{"formula": "wurtzite-derived BeSiN2", "case": "Zn dopant on a Si site, site fraction 1/8", "xc": "DFT-PBEsol", "calculated largest gap near EF [eV]": 4.643, "calculated HOMO-LUMO gap [eV]": 0.000}
{"formula": "In5GaP4Sb2", "sg": "Pm, monoclinic", "case": "Al dopant on an In site (site 1 of 5), site fraction 1/10", "xc": "DFT-HSE06", "calculated largest gap near EF [eV]": 0.383, "calculated HOMO-LUMO gap [eV]": 0.383}
{"formula": "SrCu2O4", "sg": "I41/a, tetragonal", "case": "Se dopant on an O site, site fraction 1/16", "xc": "DFT-HSE06", "calculated largest gap near EF [eV]": 1.342, "calculated HOMO-LUMO gap [eV]": 1.342}
{"formula": "SrCuTeF", "sg": "P4/nmm, tetragonal", "case": "Sb dopant on a Te site, site fraction 1/8", "xc": "PBEsol+D3(BJ)", "calculated largest gap near EF [eV]": 1.321, "calculated HOMO-LUMO gap [eV]": 0.000}
{"formula": "monoclinic Cu2SiS3", "case": "Sb dopant on a Si site, 16.7% Sb-doped", "experimental value": "undoped Cu2SiS3 (Cc): band gap = 2.56 eV (powder)", "xc": "DFT-HSE06", "calculated largest gap near EF [eV]": 1.985, "calculated HOMO-LUMO gap [eV]": 0.000}
{"formula": "Cs2MoF6", "sg": "P-3m1, trigonal", "case": "Ba dopant on a Cs site, site fraction 1/6", "xc": "TASK", "calculated largest gap near EF [eV]": 4.248}
{"formula": "Sb6Se2Te7", "sg": "Cm, monoclinic", "case": "neutral Te-on-Se antisite (6-fold site), supercell size: 45 atoms", "xc": "M05-2X", "calculated largest gap near EF [eV]": 2.532, "calculated HOMO-LUMO gap [eV]": 2.532}
{"formula": "SiO2", "sg": "Cc", "case": "Sb substituting for Si (site 2 of 2), 1 in 12", "experimental value": "undoped SiO2 (phase not stated): band gap = 9.0 eV (300 K)", "xc": "rev-vdW-DF2", "calculated largest gap near EF [eV]": 3.227, "calculated HOMO-LUMO gap [eV]": 0.646}
{"formula": "ordered W0.25Mo0.75Se1.75Te0.25", "sg": "P3m1, trigonal", "xc": "HSE06+D3(BJ)", "calculated largest gap near EF [eV]": 0.885, "calculated HOMO-LUMO gap [eV]": 0.885}
{"formula": "Cs2NbSeCl5", "sg": "I4mm, tetragonal", "case": "Br dopant on a Se site, site fraction 1/4", "xc": "MS0", "calculated largest gap near EF [eV]": 1.692, "calculated HOMO-LUMO gap [eV]": 0.000}
{"formula": "Rb2Zn2OS2", "sg": "C2/m", "case": "neutral O vacancy, 28-atom cell", "xc": "r2SCAN+rVV10", "calculated largest gap near EF [eV]": 2.724, "calculated HOMO-LUMO gap [eV]": 2.724}
{"formula": "Cs2NaTlF6", "sg": "Fm-3m, cubic", "case": "O dopant on a F site, 4.17% O-doped", "xc": "r2SCAN50", "remark": "doubtful", "calculated largest gap near EF [eV]": 8.238}